DFT results

## TaFe (Pm-3m), parallel (FM) spin order
WC results
net magnetic moment: 0.47 μB per atom

## FeCo8 (I4/mmm), uniaxial strain ∥ [100]: +2%
DFT-LDA results
net magnetic moment: 1.64 μB per atom

## MgMnSe2 (P-4m2), at a pressure of 6 GPa
HSE results
net magnetic moment: 1.25 μB per atom

## Mn2Co4SiGe (P4/mmm)
WC results
net magnetic moment: 1.25 μB per atom

## TiCo4Al3 (I4/mmm), at 9 GPa
WC results
net magnetic moment: 0.10 μB per atom

## CoPd5 (R32)
PBEsol+SOC results
net magnetic moment: 0.63 μB per atom

## MnIrCoGe (F-43m)
optB88-vdW results
net magnetic moment: 1.25 μB per atom

## CeLuK2F8 (P4/mmm)
BEEF-vdW results
net magnetic moment: 0.08 μB per atom

## PdFeOTe (Pmmn), 90° spin-spiral state
GGA-PBEsol results
net magnetic moment: 0.00 μB per atom

## tetrataenite (NiFe), +3.38% shear deformation between [100] and [001]
r²SCAN results
net magnetic moment: 1.77 μB per atom
observed: unstrained NiFe (alloy, Fm-3m): saturation moment per atom 1.64 μB (magnetic induction)

## Hf2IrRhMn2Ga2 (P-4m2)
GGA-PBEsol results
net magnetic moment: 0.24 μB per atom

## FeCoNi3 (Imm2)
HSE03 results
net magnetic moment: 1.44 μB per atom

## CoPt3Al2 (P4mm)
GGA-PBEsol results
remark: doubtful
net magnetic moment: 0.09 μB per atom

## FePdPt2Ni4 (P-4m2), at a pressure of 6 GPa
GGA-PBEsol results
net magnetic moment: 0.82 μB per atom

## MnS2 (P-3m1), (0001) in-plane biaxial strain of +3.6%
HSE12s results
net magnetic moment: 1.00 μB per atom

## MnFeCo3PtNi2 (P2/m), (001) in-plane biaxial strain of +1.2%
HSE results
net magnetic moment: 1.82 μB per atom